Q: What does Boltzmann equation in the hybrid HSE06, with Mg's mass set to 114.8 give for the magnesium vanadium oxide Mg3V2O8 (R-3m, no. 166) (temperature: 300, grain: 20, mass of: Mg, mass: 114.8)?
A: The off-diagonal share of the phonon thermal conductivity at 300 K in an HSE06 BTE calculation with the mass of one atomic species changed is 5.97 %, the proportion of heat-carrying phonon scattering due to 4-phonon interactions at 300 K (Peierls-Boltzmann equation, HSE06 hybrid functional, one element assigned a different mass) is 7.1 %, the κL-weighted median phonon MFP at 300 K (HSE06 BTE, one element's atomic mass modified) is 57.1 nm, the κL along a at 300 K (HSE06 BTE, one element's mass changed) is 4.90 W/mK, the κL along b at 300 K (BTE, HSE06, one element's mass modified) is 4.90 W/mK and the lattice thermal conductivity along the c axis at 300 K (BTE, HSE06) with the atomic mass of one element altered is 5.64 W/mK.

Task: estimate the r2SCAN, Reuss's bound at 300 K result for weberite-type Ca2Sb2O7.
Answer: r2SCAN-calculated K_Reuss at 300 K 149.2 GPa
Measurements on it find a bulk modulus of 154.6 GPa (295 K, high-pressure X-ray diffraction to 9.23 GPa).

Task: estimate the r2SCAN+U result for the calcium tantalum molybdenum oxide Ca2TaMoO6 (P21/c, no. 14) (temperature: 300, grain: 50) (remark: without scattering by spins).
Answer: largest principal value of the r2SCAN+U BTE lattice thermal conductivity tensor at 300 K 6.76 W/mK, directionally averaged isotopically pure lattice thermal conductivity κ_lat at 300 K from the Boltzmann transport equation with r²SCAN+U 6.44 W/mK, κL along a at 300 K (BTE, r2SCAN+U) 6.47 W/mK, lattice thermal conductivity along the b axis at 300 K (BTE, r2SCAN+U) 6.13 W/mK and lattice thermal conductivity along the c axis at 300 K (BTE, r2SCAN+U) 6.65 W/mK

Q: What does an independent-particle absorption spectrum (r2SCAN+rVV10, shifted to G0W0's gap) give for ordered Mg0.25Zn0.75Se (I-42m, no. 121)?
A: The computed absorption onset relative to the band gap is 0.02 eV.

Task: estimate the Boltzmann equation in r2SCAN result for Eu2AsI (R-3m, no. 166).
Answer: mean phonon Γ/ω (r2SCAN, 300 K) 1.2 %

Task: estimate the the Boltzmann equation for a metal (on r2SCAN's electron-phonon coupling, with PBEsol's spin-orbit correction) result for the Ta-Mo-Be compound TaMo2Be2 (P4/mbm, no. 127).
Answer: conduction-electron mean free path at 300 K calculated with r2SCAN plus any correction for spin-orbit interaction 11.9 nm, phonon-limited electrical resistivity at 300 K 13.77 micro-ohm cm, ρ(300 K) for 8 nm × 8 nm wire (r2SCAN, SOC-corrected where applicable) 14.8 micro-ohm cm, r2SCAN Drude scattering time τ of electrons at 300 K, including any SOC correction 21.6 fs, resistivity anisotropy ρ_max/ρ_min (r2SCAN, with any spin-orbit correction) 3.23 and minimum over directions of the phonon-limited resistivity ρ at 300 K (r2SCAN, with SOC correction if any) 7.44 micro-ohm cm

Q: What does the Bethe-Salpeter equation (on r2SCAN's bands, from HSE06's gap) give for calcium ferrite-type SrIn2O4 (gap: HSE06)?
A: The first bright exciton energy (based on the HSE06 gap) is 3.54 eV.

Task: estimate the DD-r2SCANH with spin-orbit coupling result for Li2BaSiS4 (I-42m, no. 121).
Answer: energy by which the lowest direct gap exceeds the band gap with the DD-r2SCANH functional 0.00 eV